Calculated properties

At the DFT-r2SCAN level, Rh$_6$Th$_2$H in Fm$\bar{3}$m shows a modulus of elasticity in shear of 77 GPa and a Young's modulus (Y) of 203 GPa.

According to DFT-PBEsol, Sc$_4$Sb$_3$S in Cmmm has a modulus of elasticity in shear of 44 GPa and a Young's modulus (Y) of 112 GPa.

At the DFT-PBEsol level, A-site-ordered perovskite calcium copper titanate shows a modulus of elasticity in shear of 113 GPa and a Young's modulus (Y) of 291 GPa. When it is measured, the Young's modulus is 256 GPa (powder, instrumented indentation).

According to DFT-r2SCAN, GaAg$_3$La$_4$ in Pmm2 has a modulus of elasticity in shear of 8 GPa and a Young's modulus (Y) of 23 GPa.

According to DFT-r2SCAN, Nb$_2$Sr$_6$O$_{11}$ in P1 has a modulus of elasticity in shear of 49 GPa and a Young's modulus (Y) of 127 GPa.

At the r2SCAN+rVV10 level, Ga$_{16}$Ru$_7$Sc$_6$ in Fm$\bar{3}$m shows a modulus of elasticity in shear of 63 GPa and a Young's modulus (Y) of 164 GPa.

According to DFT-r2SCAN, Nb$_5$Ta$_3$Na$_3$K$_5$O$_{24}$ in P1 has a modulus of elasticity in shear of 48 GPa and a Young's modulus (Y) of 130 GPa.

According to r2SCAN+U, MoNi$_7$Bi$_{16}$O$_{48}$ in C2/m has a modulus of elasticity in shear of 67 GPa and a Young's modulus (Y) of 173 GPa.

According to r2SCAN+U+rVV10, MgCuP$_2$O$_7$ in P$\bar{1}$ has a modulus of elasticity in shear of 66 GPa and a Young's modulus (Y) of 169 GPa.

According to r2SCAN+rVV10, Sc2BiS in R-3m has a modulus of elasticity in shear of 50 GPa and a Young's modulus (Y) of 124 GPa.

At the DFT-r2SCAN level, In$_2$Pd$_3$La in P6/mmm shows a modulus of elasticity in shear of 43 GPa and a Young's modulus (Y) of 114 GPa.

At the DFT-r2SCAN level, Pt$_2$CoFe in P4/mmm shows a modulus of elasticity in shear of 96 GPa and a Young's modulus (Y) of 251 GPa.